Simulation summary

AgRh3Ni3Pt2 (Cm)
functional: vdW-DF-cx
near-Fermi-level density of states (DOS, window half-width ≈ 0.4 eV): 1.597 states/eV per atom
spin polarization near E$_F$: -17.31 %
largest local magnetic moment (spin contribution): 0.639 μ_B

MgLa$_2$Al (110) (Fm$\bar{3}$m), 13.5 Å thick layer
functional: r²SCAN+SOC
surface energy: 0.9 J/m^2

TiCoGe (P31m), point defect Ru$_{\mathrm{Ge}}$ (next to 3 Co and 6 Ti), on 1 of 9 sublattice sites
functional: HSE06
near-Fermi-level density of states (DOS, window half-width ≈ 0.4 eV): 0.307 states/eV per atom
spin polarization near E$_F$: 14.46 %
M$_{tot}$ per cell: 14.23 μ_B
largest local magnetic moment (spin contribution): 1.822 μ_B

Na$_2$AuCoO$_4$ (010) (Amm2), 5.4 Å thick layer
functional: HSE06
remark: not the ground state
largest local magnetic moment (spin contribution): 1.745 μ_B

baddeleyite-type TiO$_2$ (010), 7.3 Å thick layer
functional: HSE06
computed energy gap: 3.4 eV
lab value: bulk TiO2 (anatase, I41/amd): band gap 3.14 eV (powder, single-beam photoacoustic spectroscopy)

Y$_3$Rh$_2$Zn$_3$ (P$\bar{6}$2m)
functional: r²SCAN
mean atomic volume: 20 Å³/atom

IrPdNi2Si2 (P4mm), neutral Pd-on-Ir antisite, 24-atom supercell
functional: r²SCAN
mean outward relaxation of the nearest neighbours around the defect: 0.008 Å
largest displacement of a host atom: 0.047 Å

CaAg$_2$ZnF$_8$ (010) (C2/m), 3.4 Å thick layer
functional: LDA
remark: doubtful: it includes the strain energy of another functional's geometry
surface energy: 0.4 J/m^2

SrScSn, (100) film, about 7 Å thick (on the ordered crystal's own axes), with Zr for the outermost Sc
functional: PBEsol
near-Fermi-level density of states (DOS, window half-width ≈ 0.2 eV): 1.420 states/eV per atom

Ni$_2$Si (Pmmn)
functional: MGGAC
near-Fermi-level density of states (DOS, window half-width ≈ 0.2 eV): 0.360 states/eV per atom

Au2In6Sn (P-3m1)
functional: r²SCAN
mean atomic volume: 26 Å³/atom

IrPt$_8$ (110) (I4/mmm), 11.7 Å thick layer
functional: r²SCAN
nearest-neighbor distance averaged over all atoms: 2.724 Å
vertical distance between the film's topmost and bottommost nuclei: 9.698 Å
minimum nearest-neighbour distance: 2.695 Å

V3Mo2Rh (P4/mmm), (110) surface, 8.6 Å film
functional: WC
remark: doubtful: it includes the strain energy of another functional's geometry
surface energy: 2.8 J/m^2

TiW$_3$N$_4$ (100) (Imm2), 4.3 Å thick layer
functional: r²SCAN
near-Fermi-level density of states (DOS, window half-width ≈ 0.2 eV): 0.789 states/eV per atom

Nb$_2$Mo (001) (I4/mmm), 19.4 Å thick layer
functional: MACE-MPA-0 (machine-learned potential)
surface energy: 2.1 J/m^2

TaNb$_2$VC$_2$ (11$\bar{2}$0) (P3m1), 6.1 Å thick layer
functional: HISS+SOC
remark: doubtful: it includes the strain energy of another functional's geometry
surface energy: 3.6 J/m^2

Sc$_2$Zn$_2$Sn (C2/m)
functional: PBEsol
near-Fermi-level density of states (DOS, window half-width ≈ 0.4 eV): 0.722 states/eV per atom

Fe$_2$Pd$_6$Ag, (001)-oriented film, about 8 Å thick, orientation given in the ordered crystal's axes, with manganese in place of the outermost iron
functional: PBEsol+DMFT
largest lasting magnetic moment of any d shell in the paramagnetic regime: 4.298 μ_B
largest unscreened (instantaneous) d-shell local moment: 4.353 μ_B

SrPt4Sb6 (C2/c)
functional: HSE06
remark: doubtful: the gap is so narrow that the bands may be crossed or inverted
computed energy gap: 0.1 eV

Zr$_8$CN$_2$ (001) (C2/m), 14.6 Å thick layer
functional: r²SCAN
near-Fermi-level density of states (DOS, window half-width ≈ 0.2 eV): 0.841 states/eV per atom

Ta4In (C2/m)
functional: HSE06
near-Fermi-level density of states (DOS, window half-width ≈ 0.2 eV): 0.674 states/eV per atom

Zr$_2$PdGe$_2$ (C2/m), neutral point defect V$_{\mathrm{Zr}}$ (15-fold site), 30-site supercell
functional: HSE06
near-Fermi-level density of states (DOS, window half-width ≈ 0.4 eV): 0.384 states/eV per atom

FeIr$_2$ (P2$_1$/m), neutral point defect H$_{\mathrm{i}}$, 24-site supercell
functional: PBEsol
largest displacement of a host atom: 0.054 Å

ScFeCo$_2$Sb$_2$ (Pmn2$_1$), point defect Rh$_{\mathrm{Co}}$ (next to 1 Fe, 4 Sb and 3 Sc), on 1 of 8 sublattice sites
functional: r²SCAN
a-axis lattice constant: 4.233 Å
lattice parameter b: 8.318 Å
unit cell dimension c: 5.980 Å
average of the 8 shortest interatomic distances from the doping site: 2.651 Å
change in cell volume per atom: 1.644 %

BaGeN$_2$ (I$\bar{4}$2d)
functional: HSE06
a-axis lattice constant: 5.782 Å
unit cell dimension c: 7.484 Å
theoretical density: 6.319 g cm⁻³
nearest-neighbor distance averaged over all atoms: 2.094 Å
mean nearest-neighbour (NN) distance of germanium for a coordination number of 4: 1.874 Å

In2Si2O7 (Fd-3m), Te substituting for Si, 1 in 8
functional: HSE06
computed largest spacing between adjacent energy levels near the Fermi level: 2.304 eV
computed HOMO-LUMO energy gap ΔE$_{HL}$: 2.304 eV

Ni$_2$CuAg$_5$Al$_2$ (Pm)
functional: r²SCAN
computed energy gap: 0.0 eV

KBrF$_6$ (11$\bar{2}$0) (R$\bar{3}$m), 7.7 Å thick layer
functional: HSE06
surface energy: 0.0 J/m^2

YBiV$_2$O$_8$ (I$\bar{4}$m2), point defect H$_{\mathrm{O}}$ (site 2 of 2), 12.5% H doping
functional: M06-2X
computed largest spacing between adjacent energy levels near the Fermi level: 6.754 eV
computed HOMO-LUMO energy gap ΔE$_{HL}$: 6.754 eV
M$_{tot}$ per cell: 1 μ_B
largest local magnetic moment (spin contribution): 0.978 μ_B
lab value: undoped Bi0.5Y0.5VO4 (alloy, I41/amd): band gap 2.7 eV (diffuse reflectance onset)

Fe4Ni5, (100) film, about 11 Å thick ({110} on the underlying cubic axes), with Mn for the outermost Fe
functional: HSE06
near-Fermi-level density of states (DOS, window half-width ≈ 0.2 eV): 0.228 states/eV per atom
spin polarization near E$_F$: 7.73 %
largest local magnetic moment (spin contribution): 4.174 μ_B

Ba4SiGe (R-3m), neutral Ge vacancy, 24-atom cell, from the pure elements
functional: PET-OMat-S (machine-learned potential)
ΔE$_f$: 1.8 eV

MnFe2Ge (Fm-3m)
functional: r²SCAN+SOC
magnetic moment: 1.4 μB per atom
lab value: MnFe2Ge (alloy, P63/mmc): saturation moment per atom 1.375 μB (saturation magnetization)